crystal, space group, system, theory, volume per atom [Å^3/atom], measured
trigonal ordered In0.5Ga0.5P, P3m1, "biaxial ε∥ = -2.25%, (10-10) plane", DFT-PBEsol, 22.3, -
monoclinic NbTiSi4, C2/m, "biaxial ε∥ = +0.75%, (001) plane", DFT-PBEsol, 14.5, -
rhombohedral PdAu2In3, R3m, -, DFT-PBE, 23.0, -
monoclinic Zr5C2N3, C2/m, under uniaxial strain of -0.75% in the [100] direction, DFT-r2SCAN, 12.4, -
27R-SiC, R3m, -, PET-OMat-S (machine-learned potential), 10.5, "volume 10.34 Å³/atom (27-layer polytype, diffraction)"
fluorite-type PtIn2, -, -, DFT-PBEsol, 21.6, volume 21.48 Å³/atom (diffraction)
rhombohedral ordered GaP0.5Sb0.5, R3m, -, PET-OMAD-S (machine-learned potential), 24.1, -
tetragonal KYCdN2, P-4m2, -, DFT (LDA), 21.1, -